Simulation summary

## NiCoAl (space group Cmcm)
PET-OMat-S (machine-learned potential) results
formation energy: -0.37 eV per atom

## MgLa2FeS6 (space group R-3)
DFT-PBEsol results
lowest optical phonon at the zone centre (negative if imaginary): 75.28 cm⁻¹

## YRhH6 (space group R-3m)
DFT-HSE06 results
calculated smallest direct gap: 2.959 eV
hole mass (harmonic mean over directions): 0.255 m_e

## double half-Heusler Ti2Ni2InSb
DFT-PBEsol results
formation energy: -0.52 eV per atom

## MgCd2Zn3S6 (space group P3m1)
r2SCAN+D3(BJ)-ATM results
hole mass (harmonic mean over directions): 0.618 m_e

## La2NiZnSi2 (space group Pmm2), lattice parameters set to Y2NiZnSi2 values
DFT-r2SCAN results
mean distance to the nearest neighbour: 2.538 Å
mean distance from the La site to its 12 nearest neighbours: 3.086 Å

## Cd4SbAsBr2 (space group I-4)
optB88-vdW results
mean electron effective mass: 0.06 electron masses

## MgHf3N4 (space group Pm-3m)
PET-OMAD-S (machine-learned potential) results
volume: 11.1 Å³ per atom

## NaBaSb (space group P4/nmm)
DFT-r2SCAN results
calculated smallest direct gap: 0.903 eV

## RhAsSe (space group P213), at 5 gigapascals
DFT-HSE06 results
calculated smallest direct gap: 2.045 eV

## VRuFe4 (space group F-43m), lattice parameters set to TaRuFe4 values
DFT-PBEsol results
remark: doubtful; without LO-TO splitting
highest zone-center phonon frequency: 390 cm⁻¹

## HfCr2SiC4 (space group P3m1)
WC results
formation energy: 0.17 eV per atom

## Mg4PdAg (space group P4/mmm)
DFT (LDA) results
calculated band gap: 0.00 eV

## Al4AsSb3 (space group P-4m2), [100] axis strained by +2%, remaining dimensions unchanged
DFT-r2SCAN results
calculated band gap: 1.13 eV

## InAsO4 (space group I41/a)
DFT-PBEsol results
lowest optical phonon at the zone centre (negative if imaginary): 119.9 cm⁻¹
mean electronic relative permittivity: 4.763
long-wavelength refractive index (mean over directions): 2.182

## Ru2GeZn (space group P4/mmm)
PET-OMat-S (machine-learned potential) results
lowest optical phonon at the zone centre (negative if imaginary): 101.9 cm⁻¹

## AlCu (space group P6/mmm), -1.2% uniaxial deformation along [1-100]
DFT (LDA) results
volume: 14.4 Å³ per atom
experiment: unstrained AlCu (C2/m): volume = 14.03 Å³/atom (diffraction)

## Cs3LaSc2S6 (space group Cm)
DFT-HSE06 results
bulk modulus: 44 GPa

## Ba3FeBi2O9 (space group P-3m1), +4.5% shear strain between [11-20] and [1-100]
r2SCAN+rVV10 results
net magnetic moment: 0.30 μB per atom

## Ba2IrNiO6 (space group Fm-3m), (001)-plane biaxial strain: +3%, cell clamped out of plane
DFT-HSE06 results
remark: without LO-TO splitting
highest zone-center phonon frequency: 722 cm⁻¹

## YPd2As2 (space group P-3m1)
DFT-r2SCAN results
volume: 19.6 Å³ per atom

## MgCN2 (space group R-3m), -0.5% uniaxial strain along [0001]
DFT-r2SCAN results
volume: 10.8 Å³ per atom

## CsRb2KH4 (space group P4/mmm), (001)-plane biaxial strain: -4.5%, cell clamped out of plane
N12 results
energy relative to the unstrained cell: 13.17 meV/atom
mean in-plane stress, positive in tension: -1.727 GPa

## LaCuGa2Al4 (space group P4/mmm)
DFT-HSE06 results
bulk modulus: 84 GPa